In the lab, BP (F-43m) shows a volume of 11.77 Å³/atom (diffraction). LDA gives orthorhombic BP (boron monophosphide) (space group Fmm2) a V/N of 16 Å^3/atom.
revPBE predicts that tetragonal RuAl2 (space group I4/mmm) (pressure: 12 GPa) has a V/N of 13 Å^3/atom.
As measured, unstrained PdZn (P4/mmm) has a volume of 14.06 Å³/atom (diffraction). MACE-MPA-0 (machine-learned potential) gives β-PdZn (space group P4/mmm) (under uniaxial strain of +2% in the [100] direction) a V/N of 14 Å^3/atom.
GGA-PBEsol predicts that trigonal WNbAl10 (space group P312) (under uniaxial strain of -2% in the [0001] direction) has a V/N of 15 Å^3/atom.
PET-MAD-S 1.6 (machine-learned potential) gives monoclinic InGaAl2P4 (space group Pm) (under uniaxial strain of +0.75% in the [010] direction) a V/N of 22 Å^3/atom.
PET-MAD-S 1.6 (machine-learned potential) gives hexagonal Ga3NO3 (space group P63/m) ((10-10) biaxial strain, ε = +1.2%) a V/N of 13 Å^3/atom.
When unstrained SrCu2Ga (R-3m) is measured, the volume is 20.96 Å³/atom (diffraction). r²SCAN gives rhombohedral SrCu2Ga (space group R-3m) (under uniaxial strain of +0.5% in the [0001] direction) a V/N of 21 Å^3/atom.
PET-OMAD-S (machine-learned potential) predicts that tetragonal PtAu (space group P4/mmm) ((110) biaxial strain, ε = -1%) has a V/N of 16 Å^3/atom.